At the PBEsol level, yttrium incorporated on the lanthanum sublattice (YLa) in LaPd7 intermetallic (Fm-3m, cubic) (1-in-4 replacement) shows a ΔE_sub of -0.33 eV.

According to PBEsol, a (110)-oriented surface of Al4CO4 (aluminum tetraoxycarbide) (Cmc21, orthorhombic) (9.6 Å thick layer) has an electron affinity (EA) of 4.13 eV.

According to PBEsol, the silver indium selenide AgIn5Se8 (P-42m, tetragonal) has a theoretical bandgap energy of 0.21 eV. As measured, it has a band gap of 1.1 eV (polycrystal, UV-vis absorption edge).

At the PET-OMAD-S (machine-learned potential) level, the palladium copper germanide Pd6Cu5Ge (Cmmm, orthorhombic) shows a formation enthalpy of -0.25 eV per atom.